compound & space group & system & method & remark & net magnetic moment [μB/atom] & experiment \\
\hline
FeCuGe & Cmcm & on the lattice of FeCuSi & HSEsol & - & 0.00 & - \\
tetragonal Co$_2$Ni$_2$GeSi & P4mm, tetragonal & - & r2SCAN & - & 0.29 & - \\
tetragonal RuPt$_6$Ni & P4/mmm, tetragonal & - & HSE12s & - & 0.86 & - \\
tetragonal MnPd$_5$As & P4/mmm, tetragonal & uud state & WC & - & 0.20 & - \\
CaMnSb2 & P4/nmm & - & Hartree-Fock & - & 0.00 & - \\
cubic MnIn$_{12}$ & Im$\bar{3}$, cubic & at 1 gigapascals & LDA (VWN) & - & 0.26 & - \\
trigonal RbCrVCl$_6$ & P$\bar{3}$1c, trigonal & (0001) biaxial strain, ε = +1% & r2SCAN & - & 0.67 & - \\
Hf4Cr2IrRh & P4/mmm & - & PBEsol+SOC & - & 0.21 & - \\
rhombohedral LiTmS$_2$ & R$\bar{3}$m, rhombohedral & - & LDA (VWN) & - & 0.47 & - \\
cubic MnCu$_3$ & Pm$\bar{3}$m, cubic & - & WC & not the ground state & 0.96 & - \\
orthorhombic Cd$_2$FeHgTe$_4$ & Pmm2, orthorhombic & +0.75% strain applied along the [010] axis & BEEF-vdW & - & 0.00 & - \\
orthorhombic Fe$_5$Ir & Cmmm, orthorhombic & at 5 gigapascals & r2SCAN & - & 2.41 & - \\
tetragonal Pt$_4$NiCu$_3$ & P4/mmm, tetragonal & +3% strain along the [100] axis, no transverse cell relaxation & HSE06 & - & 0.21 & - \\
rhombohedral Sr$_3$Cr$_2$O$_8$ & R$\bar{3}$m, rhombohedral & +1.5% strain applied along the [0001] axis & r2SCAN & - & 0.15 & unstrained Sr3Cr2O8 (monoclinic, orbitally ordered, C2/c): saturation moment per atom 0.1515 μB (single crystal, in a saturating field, 1.5 K, pulsed high-field magnetisation) \\
Co2B & I4/mcm & - & revTPSS & - & 0.77 & saturation moment per atom 0.507 μB (Al2Cu type, bulk magnetic measurements) \\
Ti4Cr3C2N5 & R3m & - & rMS-RPBEl & - & 0.51 & - \\